Simulation summary

Formula  Space group  Case  Functional  Remark  Result  expt.
Mn3Ir  Pm-3m, #221  -  GGA-PBEsol  -  a-axis length 3.570 Å; ρ 13.03 g/cm³; mean nearest-neighbour distance 2.524 Å; min. internuclear distance 2.524 Å  a = 3.77 Å; Mn3Ir (L12 (AuCu3 type), Pm-3m): density = 11070 kg/m³
V6MoRu  P4/mmm, #123  -  r²SCAN  -  a-axis length 4.231 Å; unit-cell edge length c 6.008 Å  -
inverse spinel Co2TiO4  Imma, #74  -  r²SCAN  not the ground state  a-axis length 5.887 Å; unit cell dimension b 5.947 Å; unit-cell edge length c 8.517 Å  -
Ba2AgIn7  C222  Zn substituting for In (site 1 of 5), 1 in 21  r²SCAN  -  a-axis length 6.951 Å; unit cell dimension b 6.958 Å; unit-cell edge length c 11.97 Å; average bond length at the dopant site (4 nearest neighbors) 2.720 Å; ΔV/V (per-atom volumes) -1.200 %  -
RbCdIrCl6  P312  -  HSE  -  a-axis length 6.571 Å; unit-cell edge length c 7.300 Å; ρ 3.667 g/cm³; mean nearest-neighbour distance 2.490 Å; min. internuclear distance 2.348 Å  -
NbW3Se7Te  P3m1, #156  -  r2SCAN+rVV10  -  a-axis length 3.369 Å; unit-cell edge length c 26.31 Å  -
Pb4Sn3S5Se2  Cm, #8  indium replacing tin (In_{Sn}) (site 1 of 3), site fraction 1/9  GGA-PBEsol  -  a-axis length 7.203 Å; unit cell dimension b 4.170 Å; unit-cell edge length c 23.84 Å; average bond length at the dopant site (6 nearest neighbors) 2.853 Å; ΔV/V (per-atom volumes) -0.408 %  -
GeSe2  I-42d, #122  iodine replacing selenium (I_{Se}), site fraction 1/32  HSE  -  a-axis length 6.054 Å; unit-cell edge length c 9.623 Å; average bond length at the dopant site (2 nearest neighbors) 2.692 Å; ΔV/V (per-atom volumes) 2.466 %  -
SnGe3  I-42d  Ga substituting for Sn, 1 in 8  r²SCAN  -  a-axis length 5.880 Å; unit-cell edge length c 11.71 Å; average bond length at the dopant site (4 nearest neighbors) 2.481 Å; ΔV/V (per-atom volumes) -1.462 %  -
L10 AuCu  -  -  r²SCAN  -  a-axis length 2.869 Å; unit-cell edge length c 3.527 Å  a = 2.8, c = 3.67 Å (diffraction)
CaIr2B2  -  (010)-oriented slab, ~9 Å thick  GGA-PBEsol  -  a-axis length 5.912 Å; unit cell dimension b 6.090 Å; mean nearest-neighbour distance 2.197 Å; vertical distance between the top and bottom atoms 7.695 Å  -
MnFeSi2  P4/mmm, #123  zinc replacing iron (Zn_{Fe}), site fraction 1/8  r²SCAN  -  a-axis length 3.894 Å; unit-cell edge length c 2.777 Å; average bond length at the dopant site (8 nearest neighbors) 2.519 Å; ΔV/V (per-atom volumes) 1.909 %  -
Ti2GeN  R-3m  -  r²SCAN  -  a-axis length 3.034 Å; unit-cell edge length c 19.49 Å  -
SnSb2Te4  R-3m  Ti substituting for Sb, 1 in 8  r2SCAN+rVV10  -  a-axis length 4.312 Å; unit-cell edge length c 41.93 Å; average bond length at the dopant site (6 nearest neighbors) 2.888 Å; ΔV/V (per-atom volumes) -1.326 %  -
TaW3S2Se6  Pmm2  -  r2SCAN+rVV10  -  a-axis length 3.309 Å; unit cell dimension b 12.86 Å; unit-cell edge length c 5.733 Å  -
β-Cr2N  P-31m, #162  copper replacing chromium (Cu_{Cr}), site fraction 1/18  r²SCAN  -  a-axis length 4.730 Å; unit-cell edge length c 4.419 Å; average bond length at the dopant site (3 nearest neighbors) 2.050 Å; ΔV/V (per-atom volumes) 0.361 %  -
RuNi3Al4  P4/mmm, #123  -  r²SCAN  -  a-axis length 2.956 Å; unit-cell edge length c 11.16 Å  -
open-framework Si (Si24)  -  lead substitutional (Pb_{Si}) (site 3 of 3), site fraction 1/60  r²SCAN  -  a-axis length 3.846 Å; unit cell dimension b 10.75 Å; unit-cell edge length c 12.78 Å; average bond length at the dopant site (4 nearest neighbors) 2.580 Å; ΔV/V (per-atom volumes) 1.403 %  -
ZrRh3B  Pm-3m, #221  copper replacing rhodium (Cu_{Rh}), site fraction 1/24  r²SCAN  -  a-axis length 4.108 Å; average bond length at the dopant site (2 nearest neighbors) 1.994 Å; ΔV/V (per-atom volumes) -0.123 %  -
Zr2InGa2  P4/mbm, #127  aluminum replacing gallium (Al_{Ga}), site fraction 1/12  r²SCAN  -  a-axis length 6.965 Å; unit-cell edge length c 3.999 Å; avg. dopant–NN distance 2.435 Å; ΔV/V (per-atom volumes) 0.258 %  -
Zr2Nb2C3  R-3m, #166  -  r²SCAN  -  a-axis length 3.225 Å; unit-cell edge length c 31.66 Å  -
ordered AlP0.5Sb0.5  Cm, #8  germanium replacing aluminum (Ge_{Al}) (site 6 of 6), site fraction 1/18  r²SCAN  -  a-axis length 13.71 Å; unit cell dimension b 4.107 Å; unit-cell edge length c 11.61 Å; average bond length at the dopant site (4 nearest neighbors) 2.561 Å; ΔV/V (per-atom volumes) 0.211 %  -
Ba5Ag2Sn  Fmmm, #69  -  GGA-PBEsol  -  a-axis length 12.56 Å; unit cell dimension b 12.57 Å; unit-cell edge length c 15.58 Å  -
MgTaRu2  Fm-3m, #225  hafnium replacing tantalum (Hf_{Ta}), x_Hf = 12.5%  r²SCAN  -  a-axis length 6.235 Å; average bond length at the dopant site (8 nearest neighbors) 2.736 Å; ΔV/V (per-atom volumes) 0.527 %  -